HSE06 hybrid DFT gives a (001) slab of RuIr in Pmma, No. 51 (4.7 Å thick) (remark: doubtful: it includes the strain energy of another functional's geometry) a surface energy of 2.90 J/m².
HSE06 hybrid DFT gives a neutral tin vacancy (VSn) (site 2 of 3) in ScRu3Sn2 in P-3m1, No. 164 (simulation box of 36 atoms) (remark: doubtful) a density of states within about 0.4 eV of the Fermi level of 0.406 states/eV per atom.
r2SCAN+rVV10 gives a (111) slab of CrRh3 in Pm-3m, No. 221 (8.6 Å thick) a net magnetic moment of 0.61 μB per atom.
HSE06 hybrid DFT gives a gold substitutional on nickel (AuNi) in Zr2Ti3Ni2 in C2/m, No. 12 (site fraction 1/8) a density of states within about 0.4 eV of the Fermi level of 0.676 states/eV per atom.
DFT (PBEsol) gives a (001) slab of PbAl2TiO6 in C2/c, No. 15 (11.1 Å thick) an electron affinity of 3.56 eV.
optB88-vdW predicts that Cr2Ga2Se5S in Cm, No. 8 has a net magnetic moment of 0.60 μB per atom.
DFT (PBEsol) predicts that TiIrGe in P-6m2, No. 187 has a density of states within about 0.4 eV of the Fermi level of 0.648 states/eV per atom, a shear modulus (Hill average) of 87.73 GPa, a Young's modulus (Hill average) of 231.3 GPa, an elastic constant C11 of 395.6 GPa, an elastic constant C12 of 233.6 GPa and an elastic constant C13 of 76.61 GPa.
vdW-DF2 gives haradaite (SrVSi2O7) a largest spin moment on one atom of 0.954 μB.
optPBE-vdW predicts that a neutral silicon antisite on the germanium site (SiGe) in ordered Sn0.5Ge0.25Si0.25 in Ama2, No. 40 (simulation box of 32 atoms) has a density of states within about 0.4 eV of the Fermi level of 0.132 states/eV per atom.
r2SCAN meta-GGA predicts that a neutral Zn vacancy in LaScZn4 in F-43m (24-atom cell) has a density of states within about 0.4 eV of the Fermi level of 0.642 states/eV per atom.
r2SCAN50 predicts that a neutral iodine vacancy (VI) in YHBrI in P-6m2, No. 187 (simulation box of 32 atoms) (remark: doubtful) has a calculated widest gap near the Fermi level of 3.257 eV.
r2SCAN meta-GGA predicts that Mg substituting for Ti in Ruddlesden–Popper Sr3Ti2O7 in I4/mmm (1 in 8) has a calculated widest gap near the Fermi level of 2.012 eV and a calculated gap between filled and empty levels of 0.149 eV. Experiment gives undoped Sr3Ti2O7 (I4/mmm) a band gap of 3.44 eV (powder, 295 K, diffuse reflectance).
DFT (PBEsol) gives V substituting for Cr (next to 5 Cr and 7 Ga) in Cr3Ga4 in C2/m (1 in 18) a substitution energy of -0.51 eV.
LAK gives TaNb3C4 in Pm-3m a density of states within about 0.4 eV of the Fermi level of 0.336 states/eV per atom.
r2SCAN meta-GGA predicts that a neutral manganese antisite on the iron site (MnFe) (site 4 of 4) in MnFe9Co2 in P4/mmm, No. 123 (simulation box of 24 atoms) has a density of states within about 0.4 eV of the Fermi level of 0.674 states/eV per atom, a spin polarisation near the Fermi level of -54.05 %, a net spin moment of the cell of 62.69 μB and a largest spin moment on one atom of 3.413 μB.
r2SCAN meta-GGA predicts that an arsenic substitutional on phosphorus (AsP) (4-fold site) in LaCu4P3 in P4/mmm, No. 123 (site fraction 1/12) has a lattice constant a of 3.886 Å, a lattice constant c of 8.428 Å, a mean distance from the doped site to its 4 nearest neighbours of 2.450 Å and a change in volume per atom of 0.747 %.
r2SCAN meta-GGA predicts that BaInBi in P3m1, No. 156 (remark: doubtful) has a mean electron effective mass of 0.18 electron masses.
MACE-MPA-0 (machine-learned potential) predicts that a neutral cesium vacancy (VCs) in CsK3Cu2P2 in Pm, No. 6 (pure-element reservoirs, 32-atom supercell) has a formation energy of 0.01 eV.
DFT (PBEsol) gives the (100) surface of TaPd3 in P21/m (9.5 Å film) a work function of 4.90 eV.
r2SCAN meta-GGA gives ZnCdGe2As4 in P1, No. 1 a lattice constant a of 6.978 Å, a lattice constant b of 6.983 Å, a lattice constant c of 13.01 Å, a density of 5.417 g/cm³, a mean distance to the nearest neighbour of 2.463 Å and a mean distance from Ge to its 4 nearest neighbours of 2.446 Å.
r2SCAN+rVV10 gives a lead substitutional on gallium (PbGa) (site 2 of 2) in Ga3Al4BN8 in Cm, No. 8 (site fraction 1/12) a net spin moment of the cell of 1 μB and a largest spin moment on one atom of 0.221 μB.
r2SCAN+D3(BJ) gives SrSnF6 in Fm-3m, No. 225 (remark: doubtful) a hole mass (harmonic mean over directions) of 6.031 m_e.
HISS+SOC gives WCr in Imma, No. 74 a density of states within about 0.2 eV of the Fermi level of 0.319 states/eV per atom and a mean Fermi velocity of 6.303 10⁵ m/s.
HSE06 hybrid DFT gives HoCu2Si2 in I4/mmm a density of states within about 0.4 eV of the Fermi level of 0.186 states/eV per atom, a spin polarisation near the Fermi level of 0.34 % and a largest spin moment on one atom of 4.037 μB. As measured, HoCu2Si2 (I4/mmm) has an ordered moment of 8.22 μB (for Ho, 4.2 K, neutron powder diffraction).